alpha-As2Te3: theory against experiment

Highest zone-center phonon (calculated without LO-TO splitting)
- calculated, PET-OMat-S+D3(BJ) (machine-learned potential): 197.8 cm⁻¹
- calculated, HSE06+D3: 214.1 cm⁻¹
- calculated, r2SCAN+rVV10: 203 cm⁻¹
- calculated, DFT (LDA): 193.5 cm⁻¹
- calculated, SevenNet-l3i5+D3(BJ) (machine-learned potential): 184.4 cm⁻¹
- calculated, r2SCAN+D3(BJ): 203.8 cm⁻¹
- calculated, rVV10: 180.7 cm⁻¹
- calculated, PET-MAD-S 1.6+D3(BJ) (machine-learned potential): 199.5 cm⁻¹
- expt.: 200 cm⁻¹ (alpha, monoclinic, powder, 300 K, Raman spectroscopy)

Band gap
- calculated, mBJ: 0.57 eV
- calculated, DFT-PBE: 0.44 eV
- calculated, PBE0: 1.19 eV
- calculated, MGGAC: 0.78 eV
- calculated, LAK: 0.27 eV
- calculated, CAM-B3LYP: 3.11 eV
- calculated, MVS: 0.79 eV
- calculated, hybrid DFT (HSE06): 0.76 eV
- calculated, PBEsol+D3(BJ): 0.39 eV
- calculated, vdW-DF2: 0.36 eV
- calculated, optB88-vdW: 0.39 eV
- calculated, GW (G0W0@r2SCAN): 0.75 eV
- calculated, DFT-PBEsol: 0.22 eV
- calculated, rVV10: 0.31 eV
- expt.: 1.0 eV (monoclinic, 0 K)
- expt.: 0.43 eV
- expt.: 0.46 eV (alpha, monoclinic)